1. orthorhombic tridymite (SiO2) (space group C2221), -0.75% uniaxial strain along [100]: DFT-PBE theoretical band gap E_g 5.56 eV [lab value: unstrained SiO2 (quartz, P3121): band gap 9.0 eV (approximate)]
2. IrCo2 (space group P3m1), +1% uniaxial strain along [1-100]: DFT-PBE DOS within ~0.4 eV of E_F 1.165 states/eV per atom, maximum site-projected spin moment 1.723 Bohr magnetons, energy relative to the unstrained structure 1.382 meV/atom, uniaxial stress (+ tensile, − compressive) 3.524 GPa
3. HfSSe, sheet: DFT-PBEsol EA 5.03 eV
4. SnGeSeTe (space group R3m, No. 160), under uniaxial strain of +1% in the [0001] direction: DFT-PBE avg. transverse strain ε_T -0.201 %
5. Ba2ZrSnO6 (space group P4/mmm, No. 123), (001)-plane biaxial strain: -1.2%: DFT (LDA) volume 13.9 Å^3/atom
6. InAlTe3 (space group P63/mmc, No. 194): DFT-PBE C44 18.49 GPa
7. LuNaSSe (space group I41md): DFT-PBE ΔH_f -1.68 eV atom⁻¹
8. Ac2ZnHg (space group Fm-3m, No. 225): DFT (LDA) (remark: doubtful) mean Fermi speed 4.449 10⁵ m/s
9. In4PAsSb2 (space group P3m1), -0.75% biaxial strain in the (0001) plane: RPBE volume 32.9 Å^3/atom
10. InGa3Se3S (space group P3m1, No. 156): PET-MAD-S 1.6+D3(BJ) (machine-learned potential) shear modulus (VRH average) 19.25 GPa, aggregate Young's modulus Y (VRH) 48.34 GPa, C11 93.29 GPa, C12 27.20 GPa, C13 11.39 GPa, C33 40.26 GPa
11. Zn2SnGeN4 (space group Pc), -1.5% biaxial strain in the (010) plane: GLLB-SC m_e* 0.13 mₑ
12. CuCo7 (space group P4/mmm, No. 123): EAM (force field) C44 97.31 GPa, Voigt-Reuss-Hill Poisson ratio ν_VRH 0.338, longitudinal wave speed c_L in a polycrystal 5.312 km/s, transverse elastic wave velocity in the polycrystal 2.628 km/s, Debye temperature (elastic) 392.1 K
13. MnFeNi6 (space group P4/mmm, No. 123), biaxially strained by +2.4% in the (110) plane, cell otherwise fixed: DFT-PBE DOS within ~0.2 eV of E_F 0.724 states/eV per atom, DOS spin polarization near E_F -44.83 %, maximum site-projected spin moment 3.379 Bohr magnetons, energy relative to the unstrained structure 16.07 meV/atom, mean in-plane stress (negative in compression) 9.608 GPa
14. Sc2BiFeO6 (space group Cm, No. 8), (001)-plane biaxial strain: -1%: PBE+U magnetic moment per atom 0.50 μB per atom
15. zinc-blende aluminium phosphide (space group F-43m, No. 216): PBE+D3(BJ) Voigt-Reuss-Hill Poisson ratio ν_VRH 0.268, estimated Vickers hardness (empirical correlation) 7.099 GPa, longitudinal wave speed c_L in a polycrystal 7.954 km/s, transverse elastic wave velocity in the polycrystal 4.479 km/s, Debye temperature (elastic) 541.8 K [lab value: microindentation hardness 5.5 GPa, Debye temperature 687 K (300 K)]
16. MoGeO4 (space group I-4m2, No. 119): PET-OMAD-S (machine-learned potential) bulk modulus B 158 GPa
17. Cu3AsP2Cl2 (space group Fmm2, No. 42), under an applied pressure of 6 GPa: DFT-PBE DOS within ~0.2 eV of E_F 0.284 states/eV per atom
18. NdAlO3 (neodymium aluminate) (space group R-3c, No. 167): PET-OMat-S (machine-learned potential) volume 10.9 Å^3/atom [lab value: volume 10.69 Å³/atom (diffraction)]
19. La2BiAlO6 (space group Fm-3m): DFT-PBEsol m_e* 0.71 mₑ
20. SnSi2O6 (space group C222, No. 21), under an applied pressure of 3 GPa: rigid-ion Morse (force field) volume 16.3 Å^3/atom
21. TaNbO5 (space group Pmc21, No. 26), under uniaxial strain of +0.75% in the [010] direction: DFT-PBE longest Ta bond length in the first coordination shell 2.077 Å, avg. transverse strain ε_T -0.117 %
22. half-Heusler ScPdSb, (110)-plane biaxial strain: +1.5%: DFT-PBE theoretical smallest valence-to-conduction band gap at the same k-point 1.008 eV
23. Fe6CuNi (space group P4/mmm, No. 123): MACE-MPA-0 (machine-learned potential) softest optical mode frequency at q = 0 (negative if unstable) 127.9 cm^-1
24. Ti7CrN8 (space group P-3m1, No. 164): DFT-PBEsol theoretical band gap E_g 0.00 eV
25. Hf3SiO8 (space group Immm, No. 71): revPBE volume 11.7 Å^3/atom
26. NaAg4Sb2 (space group R-3m, No. 166): rev-vdW-DF2 volume 23.1 Å^3/atom
27. NaLaHf2O6 (space group Amm2), at 6 GPa: DFT-PBEsol m_e* 0.67 mₑ
28. β-tin silicon: DFT-r2SCAN longitudinal wave speed c_L in a polycrystal 7.654 km/s, transverse elastic wave velocity in the polycrystal 4.129 km/s, Debye temperature (elastic) 553.1 K [lab value: Si (Fd-3m): longitudinal speed of sound 8429 m/s; Si (diamond, Fd-3m): transverse speed of sound 5845 m/s (298 K), Debye temperature 658 K (below 4 K)]
29. orthorhombic CsAgCl2: revPBE+D3(BJ) ΔH_f -1.33 eV atom⁻¹
30. HfCrAlC (space group P63mc, No. 186): PET-OMat-S (machine-learned potential) softest optical mode frequency at q = 0 (negative if unstable) 66.72 cm^-1
31. ZrCrMnOs (space group I-4m2, No. 119): PET-OMat-S (machine-learned potential) volume 14.8 Å^3/atom
32. rock-salt RbH (space group Fm-3m): DFT-PBEsol (remark: doubtful; without LO-TO splitting) maximum zone-center phonon frequency (no LO-TO splitting) 431 cm^-1